DFT results

Task: estimate the DFT (LDA) result for orthorhombic TaNb2Au6Ga3 (No. 65).
Answer: cell volume per atom 16.3 Å^3/atom

Task: estimate the PET-OMat-S (machine-learned potential) result for monoclinic GaAlInB2N5 (No. 8) (-2.4% biaxial strain parallel to (001)).
Answer: cell volume per atom 9.3 Å^3/atom

Q: What does DFT-r2SCAN give for tetragonal V2Pt3Zn (No. 123)?
A: The cell volume per atom is 14.1 Å^3/atom.

Q: What does DFT-HSE06 give for BaSrMo2O8 (Pm)?
A: The cell volume per atom is 16.8 Å^3/atom.

Task: estimate the DFT-r2SCAN result for rhombohedral BaSb2B2O7 (No. 155).
Answer: cell volume per atom 13.8 Å^3/atom

Task: estimate the PET-OMAD-S (machine-learned potential) result for tetragonal LaAgMg5 (No. 123).
Answer: cell volume per atom 24.9 Å^3/atom

Q: What does MACE-MPA-0 (machine-learned potential) give for Zr2NbPd (P4/mmm)?
A: The cell volume per atom is 19.5 Å^3/atom.

Q: What does DFT-HSE06 give for cubic Cu2Al (No. 225)?
A: The cell volume per atom is 15.4 Å^3/atom.

Task: estimate the vdW-DF-C09 result for powellite (calcium molybdenum oxide) (+1% biaxial strain parallel to (110)).
Answer: cell volume per atom 12.8 Å^3/atom
Experiment gives unstrained CaMoO4 (I41/a) a volume of 12.99 Å³/atom (298 K, diffraction).

Q: What does PBEsol+D3(BJ) give for rhombohedral HInSe2 (No. 160) (remark: doubtful)?
A: The cell volume per atom is 22.5 Å^3/atom.

Task: estimate the DFT-PBEsol result for orthorhombic GaB3Sb4 (No. 25).
Answer: cell volume per atom 20.1 Å^3/atom

Task: estimate the DFT-r2SCAN result for rhombohedral Sr3CaN2F2 (No. 166).
Answer: cell volume per atom 18.1 Å^3/atom